Relaxed structures from a DFT study of Co on Zr's site in ZrO2 (P42/nmc)

They can include metastable forms and reference structures, such as a clean host or a free molecule. Learned potentials proposed many of the starting structures, and made any amorphous part.

A periodic cell (CoO40Zr19, charge +5, atomic moments summing to 3.8 μB), relaxed in r2SCAN with forces of up to 0.38 eV/Å left:
60
Lattice="3.6008 7.2017 -5.2272 3.6008 7.2017 5.2272 7.2017 -3.6008 -5.2272" pbc="T T T"
O 10.048 2.931 -8.052
O 10.055 5.983 -8.05
O 8.036 4.461 -7.656
Zr 6.165 4.476 -6.649
Zr 9.72 4.464 -6.479
O 6.29 6.28 -5.556
O 6.13 2.696 -5.517
O 9.919 2.689 -5.368
O 9.953 6.247 -5.409
O 13.44 10.025 -5.447
O 8.049 1.003 -5.166
O 4.428 4.604 -5.165
O 8.049 4.475 -5.083
O 11.758 8.116 -5.062
O 8.062 8.078 -4.976
Zr 8.013 -0.752 -4.12
Zr 8.181 9.922 -4.072
Zr 4.446 2.869 -4.049
Zr 4.566 6.313 -4.045
Zr 8.034 6.266 -3.982
Zr 11.779 9.963 -3.972
Zr 8.059 2.714 -3.945
Zr 11.702 6.376 -3.905
O 6.115 9.506 -2.993
O 2.739 2.568 -2.924
O 6.262 2.716 -2.879
O 9.95 9.883 -2.931
O 9.799 2.686 -2.769
O 6.264 6.423 -2.832
O 9.869 6.468 -2.845
O 4.486 4.491 -2.593
O 7.919 11.558 -2.558
O 8.074 0.82 -2.512
O 8.102 4.552 -2.495
O 11.857 8.159 -2.507
O 4.56 0.639 -2.334
O 8.101 8.397 -2.335
Co 6.479 8.443 -1.663
Zr 6.299 4.347 -1.474
Zr 2.813 4.613 -1.37
Zr 9.852 4.591 -1.356
Zr 10.065 8.161 -1.433
Zr 6.317 0.803 -1.299
Zr 2.722 0.948 -1.338
Zr 6.193 11.816 -1.28
O 4.729 7.998 -1.159
O 6.42 9.91 -0.37
O 6.259 2.624 -0.302
O 2.816 2.849 -0.29
O 7.036 7.324 -0.322
O 9.892 6.355 -0.22
O 4.765 4.694 0.038
O 7.901 4.579 0.138
O 0.993 0.967 0.269
O 4.646 8.037 0.273
O 8.077 7.988 0.317
Zr 4.352 6.207 1.42
Zr 8.184 6.144 1.473
O 6.229 6.178 2.24
O 4.434 8.109 2.803

A periodic cell (CoO40Zr19, charge +3, atomic moments summing to 1.9 μB), relaxed in r2SCAN with forces of up to 0.33 eV/Å left:
60
Lattice="3.6008 7.2017 -5.2272 3.6008 7.2017 5.2272 7.2017 -3.6008 -5.2272" pbc="T T T"
O 9.961 2.905 -8.101
O 10.097 5.935 -8.029
O 7.997 4.457 -7.606
Zr 6.196 4.499 -6.583
Zr 9.724 4.451 -6.511
O 9.994 2.69 -5.484
O 13.477 9.898 -5.548
O 6.241 2.71 -5.43
O 6.257 6.246 -5.44
O 9.914 6.227 -5.378
O 8.095 0.964 -5.077
O 8.138 4.471 -5.034
O 11.78 8.027 -5.018
O 8.093 8.091 -4.797
Zr 4.31 6.238 -4.176
Zr 8.094 -0.799 -4.04
Zr 4.524 2.799 -3.955
Zr 8.217 6.261 -3.953
Zr 8.012 2.695 -3.909
Zr 11.789 6.226 -3.938
Zr 11.671 9.838 -3.923
Zr 8.018 9.954 -3.913
O 6.046 6.848 -2.995
O 6.215 10.087 -2.981
O 2.78 2.667 -2.87
O 9.803 2.767 -2.883
O 6.248 2.723 -2.784
O 9.931 6.422 -2.828
O 9.833 9.794 -2.844
O 4.577 4.649 -2.5
O 8.055 11.723 -2.453
O 7.981 0.918 -2.445
O 7.981 4.697 -2.432
O 11.816 8.176 -2.416
O 4.58 0.601 -2.187
O 5.457 7.744 -2.157
O 7.957 8.143 -1.96
Zr 2.796 4.518 -1.355
Zr 6.214 11.608 -1.414
Zr 2.7 0.851 -1.317
Zr 9.836 4.565 -1.291
Zr 10.008 8.145 -1.336
Zr 6.327 0.843 -1.221
Zr 6.29 4.385 -1.244
Co 6.619 8.025 -0.787
O 6.592 6.287 -0.367
O 2.748 2.713 -0.321
O 6.356 9.819 -0.35
O 6.347 2.633 -0.191
O 9.812 6.378 -0.2
O 7.991 11.669 0.094
O 8.126 4.427 0.239
O 4.598 4.515 0.176
O 4.745 8.048 0.213
O 0.856 0.941 0.253
O 7.902 8.107 0.546
Zr 4.416 6.313 1.333
Zr 8.13 6.204 1.374
O 6.249 6.283 2.332
O 4.464 8.123 2.859

A periodic cell (CoO40Zr19, charge -3, atomic moments summing to 2 μB), relaxed in r2SCAN with forces of up to 0.18 eV/Å left:
60
Lattice="3.6008 7.2017 -5.2272 3.6008 7.2017 5.2272 7.2017 -3.6008 -5.2272" pbc="T T T"
O 9.862 2.368 -8.254
O 8.194 4.502 -7.583
Zr 6.364 4.505 -6.51
Zr 9.908 4.629 -6.44
O 6.452 2.694 -5.58
O 9.711 2.73 -5.645
O 13.6 9.849 -5.571
O 6.294 6.316 -5.461
O 9.845 6.416 -5.452
O 8.028 8.139 -4.981
O 11.661 8.117 -4.969
O 8.121 0.852 -4.915
O 4.609 4.44 -4.938
O 8.091 4.572 -4.925
Zr 8.123 2.71 -3.956
Zr 8.101 -0.945 -3.918
Zr 4.443 2.673 -3.865
Zr 4.505 6.28 -3.927
Zr 11.666 6.312 -3.902
Zr 8.058 6.394 -3.863
Zr 8.095 9.899 -3.921
Zr 11.679 9.889 -3.92
O 6.301 2.634 -2.952
O 9.942 2.81 -2.998
O 6.28 6.136 -2.893
O 9.871 6.133 -2.875
O 6.316 10.014 -2.91
O 9.903 10.09 -2.929
O 6.328 -0.767 -2.847
O 2.64 2.718 -2.827
O 4.263 7.928 -2.506
O 8.225 8.122 -2.476
O 4.479 0.981 -2.312
O 8.161 1.037 -2.314
O 4.488 4.399 -2.281
O 8.065 4.407 -2.29
O 11.573 8.039 -2.345
O 8.123 11.791 -2.291
Zr 6.339 0.984 -1.365
Zr 9.901 4.441 -1.37
Co 5.647 8.666 -1.389
Zr 2.71 0.91 -1.261
Zr 2.627 4.505 -1.314
Zr 6.272 4.616 -1.286
Zr 9.801 8.055 -1.26
Zr 6.331 11.618 -1.272
O 2.676 2.697 -0.254
O 6.261 2.753 -0.283
O 9.939 6.238 -0.268
O 6.353 6.219 -0.086
O 6.33 9.945 -0.112
O 0.943 0.883 0.241
O 8.235 4.455 0.279
O 4.372 4.551 0.3
O 4.326 8.076 0.343
O 8.33 8.1 0.361
Zr 4.625 6.309 1.349
Zr 8.112 6.287 1.268
O 6.387 6.302 2.438
O 4.557 8.074 2.889

A periodic cell (CoO40Zr19, charge +5, atomic moments summing to 3.6 μB), relaxed in r2SCAN with forces of up to 0.37 eV/Å left:
60
Lattice="3.6008 7.2017 -5.2272 3.6008 7.2017 5.2272 7.2017 -3.6008 -5.2272" pbc="T T T"
O 9.96 2.875 -8.111
O 10.104 5.913 -8.038
O 7.981 4.419 -7.664
Zr 9.719 4.419 -6.561
Zr 6.191 4.475 -6.592
O 13.448 9.938 -5.559
O 10.099 2.724 -5.49
O 6.182 2.668 -5.392
O 6.242 6.209 -5.388
O 9.94 6.17 -5.352
O 8.141 0.994 -5.144
O 8.111 4.412 -5.12
O 11.798 8.015 -5.074
O 8.053 8.062 -4.768
Zr 4.285 6.24 -4.23
Zr 8.119 -0.778 -4.067
Zr 8.224 6.194 -4.04
Zr 11.664 9.829 -3.955
Zr 8.021 9.955 -3.958
Zr 8.015 2.69 -3.912
Zr 4.581 2.875 -3.896
Zr 11.771 6.294 -3.869
O 6.229 10.082 -2.985
O 2.809 2.679 -2.869
O 9.811 2.714 -2.888
O 5.958 6.955 -2.945
O 9.892 6.467 -2.796
O 9.81 9.74 -2.823
O 6.269 2.707 -2.736
O 4.631 4.666 -2.553
O 7.971 0.901 -2.505
O 7.982 4.691 -2.489
O 11.844 8.142 -2.474
O 8.07 11.722 -2.506
O 4.599 0.549 -2.147
O 5.414 7.803 -2.109
O 7.861 8.147 -1.819
Zr 6.215 11.684 -1.492
Zr 2.839 4.545 -1.366
Zr 10.075 8.154 -1.36
Zr 2.7 0.844 -1.31
Zr 9.827 4.631 -1.302
Zr 6.363 0.813 -1.221
Zr 6.33 4.364 -1.235
Co 6.611 8.072 -0.602
O 6.332 9.819 -0.384
O 2.752 2.723 -0.33
O 6.547 6.3 -0.334
O 6.348 2.601 -0.173
O 9.772 6.435 -0.166
O 7.925 11.646 0.037
O 4.615 4.503 0.128
O 0.843 0.959 0.212
O 8.085 4.445 0.195
O 4.915 8.073 0.269
O 7.784 8.114 0.705
Zr 4.449 6.281 1.336
Zr 8.16 6.161 1.433
O 6.254 6.274 2.392
O 4.44 8.143 2.835

A periodic cell (CoO40Zr19, charge +4, atomic moments summing to 2.9 μB), relaxed in r2SCAN with forces of up to 0.21 eV/Å left:
60
Lattice="3.6008 7.2017 -5.2272 3.6008 7.2017 5.2272 7.2017 -3.6008 -5.2272" pbc="T T T"
O 10.031 2.929 -8.07
O 10.054 5.996 -8.073
O 8.041 4.486 -7.661
Zr 6.185 4.486 -6.652
Zr 9.725 4.484 -6.483
O 6.285 6.273 -5.563
O 6.194 2.722 -5.518
O 13.43 9.995 -5.471
O 9.899 2.688 -5.398
O 9.948 6.278 -5.432
O 4.43 4.575 -5.154
O 8.04 0.982 -5.137
O 8.082 4.505 -5.063
O 11.757 8.114 -5.055
O 8.032 8.084 -4.996
Zr 8.06 -0.779 -4.098
Zr 8.05 2.722 -3.964
Zr 4.437 2.844 -4.038
Zr 4.554 6.285 -4.043
Zr 8.142 9.908 -4.028
Zr 11.758 9.966 -3.976
Zr 8.035 6.3 -3.947
Zr 11.697 6.382 -3.912
O 2.723 2.57 -2.92
O 6.253 2.729 -2.886
O 9.88 6.444 -2.862
O 6.15 9.635 -2.944
O 9.936 9.887 -2.937
O 9.801 2.664 -2.802
O 6.246 6.378 -2.837
O 4.462 4.481 -2.571
O 8.043 0.851 -2.493
O 8.099 4.539 -2.475
O 11.834 8.158 -2.491
O 7.959 11.594 -2.531
O 4.55 0.665 -2.357
O 8.105 8.304 -2.396
Co 6.508 8.433 -1.619
Zr 6.285 4.345 -1.472
Zr 2.787 4.604 -1.367
Zr 9.861 4.563 -1.359
Zr 10.017 8.142 -1.406
Zr 6.305 0.825 -1.307
Zr 2.718 0.94 -1.338
Zr 6.186 11.766 -1.315
O 4.727 8.017 -1.164
O 6.254 2.625 -0.301
O 2.797 2.84 -0.291
O 9.929 6.306 -0.251
O 7.075 7.346 -0.273
O 6.409 9.9 -0.336
O 7.89 4.579 0.146
O 4.755 4.686 0.057
O 8.227 8.044 0.248
O 0.998 0.936 0.285
O 4.593 8.044 0.28
Zr 4.358 6.211 1.411
Zr 8.184 6.186 1.43
O 6.241 6.201 2.23
O 4.439 8.088 2.809

A periodic cell (CoO40Zr19, charge +4, atomic moments summing to 4.8 μB), relaxed in r2SCAN with forces of up to 0.36 eV/Å left:
60
Lattice="3.6008 7.2017 -5.2272 3.6008 7.2017 5.2272 7.2017 -3.6008 -5.2272" pbc="T T T"
O 10.019 2.92 -8.06
O 10.051 6.017 -8.066
O 8.047 4.491 -7.664
Zr 6.185 4.497 -6.654
Zr 9.721 4.493 -6.474
O 6.222 2.739 -5.514
O 6.267 6.269 -5.543
O 13.454 10.004 -5.461
O 9.889 2.691 -5.385
O 9.968 6.29 -5.437
O 8.048 0.989 -5.145
O 8.091 4.527 -5.062
O 4.411 4.555 -5.146
O 11.786 8.113 -5.058
O 8.025 8.083 -5.027
Zr 8.044 -0.765 -4.109
Zr 4.544 6.286 -4.051
Zr 8.04 2.737 -3.987
Zr 4.448 2.828 -4.023
Zr 8.151 9.904 -4.045
Zr 11.766 9.968 -3.969
Zr 8.018 6.337 -3.927
Zr 11.676 6.387 -3.906
O 2.715 2.564 -2.96
O 6.171 9.662 -2.998
O 6.248 2.73 -2.883
O 9.889 6.404 -2.861
O 9.937 9.912 -2.934
O 9.784 2.674 -2.793
O 6.227 6.45 -2.831
O 4.471 4.491 -2.565
O 8.042 0.853 -2.501
O 8.068 4.56 -2.476
O 11.823 8.153 -2.494
O 7.946 11.593 -2.522
O 4.535 0.67 -2.371
O 8.141 8.252 -2.449
Co 6.485 8.459 -1.628
Zr 6.278 4.335 -1.446
Zr 2.779 4.614 -1.363
Zr 9.838 4.573 -1.37
Zr 9.988 8.146 -1.414
Zr 6.296 0.811 -1.331
Zr 2.706 0.937 -1.337
Zr 6.182 11.802 -1.32
O 4.716 7.881 -1.111
O 6.419 9.871 -0.394
O 6.255 2.61 -0.306
O 2.803 2.834 -0.336
O 9.942 6.299 -0.265
O 7.156 7.291 -0.183
O 7.903 4.558 0.145
O 4.75 4.678 0.071
O 8.316 8.084 0.227
O 1.021 0.946 0.314
O 4.579 8.045 0.331
Zr 4.351 6.208 1.425
Zr 8.155 6.199 1.423
O 6.227 6.178 2.253
O 4.436 8.069 2.83

A periodic cell (CoO96Zr47, charge +4, atomic moments summing to 2.8 μB), relaxed in r2SCAN:
144
Lattice="0 -7.2017 10.4544 7.2017 -10.8025 0 7.2017 10.8025 0" pbc="T T T"
O 8.066 -6.201 0.193
O 4.46 -2.741 0.201
O 8.003 -2.64 0.229
O 8.041 0.881 0.229
O 8.088 4.445 0.248
O 4.407 4.519 0.229
O 8.04 7.957 0.159
O 4.479 -6.337 0.267
O 11.732 -2.69 0.286
O 0.85 0.911 0.344
O 11.765 0.882 0.267
O 4.307 0.929 0.46
Zr 0.71 -1.05 1.069
Zr 8.101 -7.969 1.181
Zr 4.456 -4.537 1.23
Zr 4.547 -0.96 1.21
Zr 11.708 -4.491 1.295
Zr 8.029 -4.426 1.317
Zr 8.079 -0.889 1.319
Zr 11.666 -0.908 1.311
Zr 8.035 2.657 1.32
Zr 11.729 2.668 1.322
Zr 4.404 2.798 1.32
Zr 8.109 6.207 1.29
O 9.814 -7.814 2.284
O 9.878 -4.426 2.333
O 6.167 -4.289 2.331
O 6.247 -0.746 2.349
O 2.339 -0.253 2.287
O 9.874 2.726 2.335
O 6.349 6.426 2.343
O 6.444 -8.376 2.382
O 2.71 -4.564 2.399
O 9.868 -0.888 2.356
O 13.537 -0.711 2.357
O 6.199 2.571 2.359
O 7.983 -6.155 2.817
O 1.013 -2.524 2.781
O 4.31 -2.414 2.816
O 4.579 -6.442 2.891
O 8.043 -2.627 2.864
O 11.735 -2.603 2.889
O 8.099 0.932 2.853
O 11.612 0.924 2.878
O 8.042 4.449 2.874
O 4.529 4.593 2.852
O 9.003 -10.154 3.095
O 4.255 0.947 3.334
Zr 9.858 -6.264 3.844
Zr 6.129 -9.911 3.932
Zr 2.702 -6.412 3.875
Zr 6.22 -2.698 3.914
Zr 9.883 -2.669 3.878
Zr 13.561 -2.679 3.89
Zr 6.336 0.914 3.934
Zr 9.84 0.89 3.934
Zr 6.322 -6.349 4
Zr 2.681 -2.861 3.997
Zr 6.274 4.515 3.976
Co 2.993 0.889 4.569
O 10.056 -8.084 4.918
O 6.346 -4.533 4.935
O 13.571 -4.456 4.945
O 9.85 -4.416 4.943
O 2.904 -0.924 4.897
O 6.476 -11.662 4.958
O 6.46 -8.177 5
O 2.676 -4.652 4.988
O 6.083 -0.87 4.967
O 9.886 -0.884 4.992
O 6.116 2.685 4.983
O 9.89 2.656 5.01
O 4.473 -2.854 5.45
O 7.994 0.894 5.442
O 4.577 -9.914 5.45
O 8.496 -9.912 5.487
O 4.566 -6.387 5.523
O 8.193 -6.318 5.456
O 11.681 -6.183 5.468
O 1.01 -2.728 5.453
O 7.981 -2.646 5.457
O 11.777 -2.648 5.461
O 8.004 4.429 5.515
O 4.245 0.91 5.818
Zr 8.093 -11.742 6.534
Zr 8.124 -8.085 6.543
Zr 0.893 -4.552 6.547
Zr 8.104 -4.466 6.483
Zr 11.689 -4.412 6.528
Zr 8.095 -0.898 6.543
Zr 4.48 -8.14 6.614
Zr 11.705 -7.916 6.564
Zr 4.475 -4.607 6.577
Zr 4.5 -1.07 6.567
Zr 11.677 -0.905 6.558
Zr 8.081 2.676 6.598
O 9.878 -11.808 7.557
O 6.297 -11.701 7.564
O 2.683 -8.13 7.636
O 6.318 -8.124 7.593
O 9.908 -8.105 7.601
O 6.298 -4.576 7.566
O 2.69 -4.549 7.583
O 9.901 -4.495 7.566
O 13.479 -4.539 7.577
O 6.315 -0.944 7.589
O 9.88 -0.898 7.584
O 6.276 2.675 7.594
O 8.065 -13.535 8.053
O 4.481 -9.921 8.07
O 8.093 -9.936 8.058
O 0.888 -6.332 8.149
O 8.109 -6.328 8.075
O 11.69 -6.316 8.106
O 4.501 -2.735 8.069
O 8.095 -2.748 8.081
O 11.681 -2.679 8.086
O 8.086 0.883 8.058
O 4.477 -6.356 8.194
O 4.476 0.774 8.169
Zr 6.293 -13.481 9.115
Zr 2.675 -9.964 9.129
Zr 6.297 -9.906 9.121
Zr 9.891 -9.887 9.134
Zr 6.34 -6.28 9.125
Zr 9.891 -6.326 9.14
Zr 6.296 -2.742 9.127
Zr 2.672 -2.643 9.122
Zr 6.269 0.802 9.107
Zr 2.666 -6.315 9.233
Zr 13.486 -6.273 9.168
Zr 9.884 -2.775 9.151
O 6.296 -15.259 10.197
O 6.252 -11.701 10.176
O 9.865 -11.652 10.184
O 13.52 -8.152 10.156
O 6.135 -8.083 10.201
O 9.906 -8.104 10.223
O 9.915 -4.555 10.201
O 2.602 -4.472 10.155
O 6.231 -4.516 10.199
O 6.243 -0.982 10.197
O 9.888 -0.954 10.196
O 2.622 -8.185 10.293

A periodic cell (CoO96Zr47, charge +4, atomic moments summing to 2.9 μB), relaxed in r2SCAN:
144
Lattice="0 -7.2017 10.4544 7.2017 -10.8025 0 7.2017 10.8025 0" pbc="T T T"
O 8.079 -6.226 0.172
O 4.474 -2.695 0.247
O 8.087 -2.683 0.209
O 8.105 0.905 0.228
O 8.083 4.449 0.238
O 4.461 4.494 0.223
O 8.119 8.008 0.208
O 4.56 -6.338 0.272
O 11.726 -2.698 0.26
O 4.428 0.874 0.296
O 11.757 0.882 0.252
O 0.923 0.867 0.451
Zr 8.052 -8.006 1.172
Zr 11.692 -4.514 1.239
Zr 0.941 -1.042 1.248
Zr 4.552 -4.506 1.27
Zr 8.107 -4.454 1.273
Zr 4.432 -0.932 1.334
Zr 8.086 -0.898 1.28
Zr 11.746 -0.909 1.316
Zr 4.532 2.703 1.287
Zr 8.119 2.673 1.302
Zr 11.734 2.668 1.314
Zr 8.047 6.229 1.316
O 9.776 -8.384 2.309
O 9.915 -4.434 2.328
O 9.899 -0.939 2.313
O 6.336 2.703 2.345
O 6.231 6.179 2.344
O 6.395 -8.337 2.373
O 2.728 -4.506 2.353
O 6.336 -4.547 2.353
O 6.259 -0.826 2.359
O 13.63 -0.704 2.415
O 9.907 2.703 2.355
O 2.651 -0.937 2.462
O 8.137 -6.351 2.81
O 0.844 -2.804 2.78
O 4.531 -2.737 2.824
O 8.076 -2.665 2.837
O 8.123 0.885 2.833
O 4.421 4.364 2.85
O 4.564 -6.404 2.877
O 11.78 -2.595 2.87
O 11.63 0.877 2.857
O 4.505 1.038 2.905
O 8.119 4.512 2.886
Co 2.913 1.264 3.676
Zr 2.695 -2.901 3.79
Zr 2.736 -6.388 3.896
Zr 6.341 -6.273 3.938
Zr 9.89 -6.221 3.921
Zr 6.312 -2.676 3.889
Zr 9.921 -2.659 3.87
Zr 13.526 -2.636 3.923
Zr 6.382 0.888 3.925
Zr 9.865 0.902 3.912
Zr 6.292 4.518 3.916
Zr 6.12 -9.897 3.979
O 8.33 -9.959 4.095
O 10.057 -8.058 4.914
O 2.663 -4.61 4.941
O 9.891 -4.456 4.938
O 13.647 -4.4 4.94
O 6.379 -8.094 4.989
O 6.248 -4.453 4.958
O 6.269 -0.929 4.996
O 9.904 -0.871 4.964
O 3.459 0.187 5.026
O 6.2 2.682 4.968
O 9.901 2.672 4.997
O 6.326 -11.712 5.068
O 4.266 -2.655 5.433
O 1.18 -2.557 5.395
O 4.545 -9.888 5.466
O 8.189 -9.937 5.538
O 4.529 -6.315 5.49
O 8.117 -6.256 5.462
O 11.769 -6.184 5.468
O 8.11 -2.676 5.462
O 11.688 -2.675 5.47
O 4.615 0.869 5.543
O 8.048 0.908 5.452
O 8.017 4.464 5.526
Zr 11.702 -7.924 6.537
Zr 0.9 -4.5 6.495
Zr 4.473 -4.505 6.51
Zr 8.095 -4.437 6.536
Zr 8.111 -0.889 6.519
Zr 11.656 -0.893 6.54
Zr 4.46 -8.076 6.573
Zr 8.055 -7.989 6.57
Zr 11.696 -4.42 6.559
Zr 8.079 2.696 6.576
Zr 7.975 -11.792 6.673
Zr 4.573 -1.025 6.666
O 9.882 -11.773 7.468
O 9.895 -8.114 7.536
O 2.677 -8.085 7.605
O 6.277 -8.089 7.599
O 9.894 -4.555 7.571
O 6.285 -4.514 7.565
O 13.494 -4.49 7.558
O 2.691 -4.446 7.554
O 6.365 -0.947 7.627
O 9.879 -0.898 7.585
O 6.278 2.698 7.603
O 6.211 -11.741 7.66
O 8.042 -13.488 8.045
O 8.063 -9.94 8.023
O 4.477 -9.89 8.082
O 4.462 -6.293 8.113
O 8.082 -6.344 8.084
O 11.7 -6.337 8.089
O 8.116 -2.763 8.094
O 4.529 -2.687 8.075
O 11.659 -2.725 8.095
O 4.5 0.806 8.107
O 8.091 0.909 8.072
O 0.895 -6.278 8.172
Zr 2.678 -9.953 9.142
Zr 9.895 -9.879 9.094
Zr 6.27 -6.318 9.141
Zr 9.886 -6.307 9.145
Zr 2.682 -2.692 9.095
Zr 6.292 0.872 9.142
Zr 6.248 -13.491 9.157
Zr 6.269 -9.877 9.151
Zr 2.69 -6.316 9.205
Zr 13.486 -6.337 9.171
Zr 6.326 -2.734 9.162
Zr 9.89 -2.736 9.167
O 9.903 -11.683 10.12
O 6.347 -15.307 10.191
O 6.258 -11.675 10.208
O 2.66 -8.143 10.223
O 6.279 -8.096 10.203
O 9.919 -8.105 10.162
O 13.548 -8.144 10.218
O 2.643 -4.469 10.178
O 6.227 -4.532 10.206
O 9.953 -4.528 10.21
O 9.935 -0.955 10.196
O 6.298 -0.934 10.209

A periodic cell (CoO40Zr19, charge +7), relaxed in r2SCAN with forces of up to 0.30 eV/Å left:
60
Lattice="3.6008 7.2017 -5.2272 3.6008 7.2017 5.2272 7.2017 -3.6008 -5.2272" pbc="T T T"
O 10.039 2.894 -8.004
O 10.088 5.957 -7.966
O 8.001 4.392 -7.652
Zr 6.138 4.461 -6.601
Zr 9.681 4.445 -6.467
O 6.242 6.273 -5.515
O 6.103 2.651 -5.439
O 13.405 10.019 -5.406
O 9.994 2.743 -5.311
O 9.938 6.196 -5.312
O 8.121 1.031 -5.192
O 7.996 4.468 -5.091
O 11.831 8.001 -5.092
O 8.073 8.074 -5.067
Zr 8.056 -0.743 -4.137
Zr 4.506 6.343 -4.072
Zr 8.131 9.913 -4.097
Zr 4.521 2.841 -3.956
Zr 7.996 6.303 -3.975
Zr 11.747 9.895 -3.989
Zr 8.051 2.727 -3.93
Zr 11.618 6.364 -3.803
Zr 4.635 -1.117 -3.679
O 6.177 9.554 -3.12
O 2.74 2.533 -3.029
O 9.885 9.848 -2.873
O 6.296 2.69 -2.802
O 6.207 6.725 -2.843
O 9.777 2.735 -2.712
O 9.843 6.461 -2.741
O 4.563 4.52 -2.586
O 7.927 11.613 -2.553
O 8.076 0.812 -2.536
O 8.036 4.631 -2.497
O 11.856 8.15 -2.526
O 4.613 0.688 -2.431
O 8.106 8.329 -2.398
Co 6.485 8.472 -1.756
Zr 2.734 0.92 -1.403
Zr 6.325 4.293 -1.376
Zr 2.857 4.669 -1.353
Zr 10.087 8.181 -1.415
Zr 6.349 0.747 -1.288
Zr 9.823 4.625 -1.318
Zr 6.191 11.853 -1.32
O 4.757 8.138 -1.181
O 6.647 9.799 -0.623
O 2.815 2.829 -0.389
O 6.893 7.344 -0.396
O 6.367 2.571 -0.236
O 9.827 6.439 -0.118
O 7.922 4.591 0.141
O 4.754 4.653 0.069
O 7.968 11.76 0.083
O 0.879 0.99 0.178
O 4.832 8.06 0.2
O 7.911 7.829 0.26
Zr 4.36 6.215 1.464
O 6.249 6.228 2.291
O 4.404 8.122 2.752

A periodic cell (CoO96Zr47, charge -1, atomic moments summing to 3.8 μB), relaxed in r2SCAN:
144
Lattice="0 -7.2017 10.4544 7.2017 -10.8025 0 7.2017 10.8025 0" pbc="T T T"
O 4.503 -6.307 0.279
O 8.098 -6.303 0.265
O 4.505 -2.702 0.264
O 8.1 -2.697 0.291
O 11.704 -2.698 0.29
O 0.9 0.897 0.281
O 4.502 0.9 0.282
O 8.101 0.898 0.272
O 11.703 0.897 0.272
O 4.504 4.501 0.266
O 8.101 4.495 0.279
O 8.099 8.099 0.264
Zr 8.124 -8.103 1.303
Zr 4.5 -4.497 1.305
Zr 8.104 -4.509 1.308
Zr 11.703 -4.508 1.309
Zr 0.921 -0.902 1.308
Zr 4.479 -0.901 1.306
Zr 8.089 -0.889 1.322
Zr 11.713 -0.889 1.322
Zr 4.479 2.7 1.308
Zr 8.092 2.686 1.317
Zr 11.714 2.686 1.317
Zr 8.103 6.304 1.305
O 6.334 -8.155 2.34
O 9.9 -7.879 2.262
O 2.701 -4.515 2.328
O 6.302 -4.503 2.329
O 9.903 -4.492 2.333
O 2.702 -1.126 2.261
O 9.902 -0.89 2.328
O 13.532 -0.853 2.344
O 6.269 -0.85 2.344
O 6.272 2.65 2.34
O 9.903 2.688 2.324
O 6.302 6.299 2.33
O 8.241 -9.914 2.93
O 4.509 -6.322 2.88
O 8.077 -6.267 2.899
O 0.874 -2.739 2.896
O 4.528 -2.739 2.895
O 8.096 -2.684 2.889
O 11.709 -2.685 2.889
O 4.361 0.906 2.931
O 8.09 0.898 2.895
O 11.714 0.899 2.895
O 4.528 4.534 2.899
O 8.096 4.481 2.881
Zr 6.377 -9.905 3.917
Zr 9.904 -6.385 3.91
Zr 2.702 -6.279 3.927
Zr 6.295 -6.297 3.914
Zr 6.307 -2.709 3.915
Zr 9.902 -2.728 3.932
Zr 13.497 -2.709 3.916
Zr 2.7 -2.621 3.907
Co 2.699 0.898 3.939
Zr 6.224 0.898 3.917
Zr 9.902 0.897 3.905
Zr 6.31 4.506 3.915
O 6.258 -11.733 4.939
O 9.914 -8.241 4.899
O 6.257 -8.075 4.938
O 2.701 -4.477 4.931
O 9.903 -4.529 4.939
O 6.348 -0.932 4.939
O 9.903 -0.908 4.942
O 2.694 -0.765 4.898
O 6.346 2.727 4.938
O 9.902 2.704 4.936
O 6.303 -4.504 4.961
O 13.505 -4.503 4.961
O 4.497 -9.904 5.503
O 4.474 -6.284 5.5
O 8.146 -6.338 5.496
O 11.665 -6.333 5.496
O 0.94 -2.671 5.492
O 4.461 -2.669 5.492
O 8.131 -2.723 5.507
O 11.677 -2.722 5.506
O 8.106 0.897 5.503
O 8.129 4.519 5.5
O 7.888 -9.903 5.563
O 4.721 0.896 5.565
Zr 8.098 -11.682 6.53
Zr 4.5 -8.104 6.51
Zr 8.09 -8.127 6.533
Zr 11.707 -8.127 6.529
Zr 0.908 -4.483 6.521
Zr 4.493 -4.483 6.522
Zr 8.114 -4.523 6.527
Zr 11.693 -4.521 6.527
Zr 4.514 -0.881 6.532
Zr 8.106 -0.903 6.516
Zr 11.704 -0.902 6.516
Zr 8.099 2.698 6.51
O 9.907 -11.703 7.545
O 2.699 -8.099 7.546
O 9.899 -8.11 7.546
O 6.297 -11.712 7.565
O 6.295 -8.097 7.567
O 2.701 -4.492 7.55
O 6.303 -4.502 7.553
O 9.903 -4.517 7.565
O 13.502 -4.501 7.554
O 6.31 -0.91 7.567
O 9.904 -0.901 7.56
O 6.306 2.705 7.566
O 8.1 -13.508 8.11
O 4.501 -9.903 8.109
O 8.108 -9.905 8.137
O 0.899 -6.293 8.111
O 4.502 -6.293 8.111
O 8.099 -6.303 8.115
O 11.704 -6.304 8.115
O 4.506 -2.706 8.11
O 8.108 -2.714 8.116
O 11.698 -2.712 8.116
O 4.496 0.898 8.137
O 8.102 0.899 8.109
Zr 6.298 -13.507 9.143
Zr 2.7 -9.906 9.136
Zr 2.7 -6.305 9.123
Zr 6.299 -6.303 9.146
Zr 9.902 -6.301 9.144
Zr 13.505 -6.304 9.145
Zr 2.703 -2.703 9.136
Zr 6.308 -2.704 9.144
Zr 9.904 -2.706 9.148
Zr 6.295 -9.904 9.152
Zr 9.902 -9.899 9.163
Zr 6.309 0.9 9.151
O 2.701 -8.095 10.15
O 2.701 -4.51 10.15
O 6.298 -15.307 10.174
O 6.301 -11.705 10.175
O 9.902 -11.706 10.172
O 6.304 -8.103 10.179
O 9.902 -8.099 10.177
O 13.5 -8.104 10.18
O 6.306 -4.503 10.175
O 9.903 -4.507 10.177
O 6.304 -0.902 10.175
O 9.903 -0.903 10.172
